Computed values

r²SCAN run on SrFe₂O₇B₂ (R3̄, no. 148) finished: ρ_calc = 3.05 g cm⁻³, ΔE vs. competing phases = 57 meV atom⁻¹, cohesive energy Ec = 5.96 eV per atom
HSE06 run on Ti2O3(SO4) (P6222) finished: calculated E_gap = 4.46 eV
HSE06 run on AlScF₆ (Fm3̄m, no. 225) finished: calculated minimum direct band gap = 9.22 eV
r2SCAN+rVV10 run on Zn₇ClO₄₃N₁₃ (P3, no. 143) finished: enthalpy of formation = -0.58 eV per atom
HSE06 run on rock-salt CsBr (Fm-3m) finished: calculated E_gap = 5.46 eV [experiment: CsBr (Pm-3m): band gap 7.3 eV]
GGA-PBE run on Sr3As2 (P-3m1) finished: ρ_calc = 4.02 g cm⁻³, ΔE vs. competing phases = 11 meV atom⁻¹, cohesive energy Ec = 3.26 eV per atom
r²SCAN run on Al₃Li₂O₅ (P3̄m1, no. 164) finished: atomic volume = 8.4 Å3/atom
LDA run on MnCs₃F₅ (P4/mmm, no. 123), compare: mixture finished: LDA-calculated energy gap = 2.17 eV
HSE06 run on sulvanite-type NbCu₃Te₄ finished: enthalpy of formation = -0.43 eV per atom
GGA-PBE run on RhRuMgSc (F4̄3m, no. 216) finished: enthalpy of formation = -0.45 eV per atom
r²SCAN run on CrS (P63/mmc) finished: ρ_calc = 4.37 g cm⁻³, ΔE vs. competing phases = 27 meV atom⁻¹, cohesive energy Ec = 4.09 eV per atom, Fermi-level density of states = 0.40 per eV per atom [experiment: density 4.85 g/cm³ (hexagonal); CrS (phase not stated): cohesive energy 824 kJ/mol, or 4.27 eV per atom (heats of formation)]
r2SCAN+rVV10 run on VBa₂SeS₄ (P1̄, no. 2) finished: atomic volume = 27.1 Å3/atom
evGW0 from r2SCAN run on K₂B₁₂H₁₂ (Fm3̄, no. 202) finished: smallest direct gap from eigenvalue self-consistent GW0 = 8.47 eV
r2SCAN+rVV10 run on Cu₂NaSb₂ (P4/nmm, no. 129) finished: atomic volume = 21.1 Å3/atom
r²SCAN run on Nb₃C₂ (P3̄m1, no. 164) finished: atomic volume = 13.1 Å3/atom
r2SCAN+D4 run on AuXeF7 (P1) finished: enthalpy of formation = -0.90 eV per atom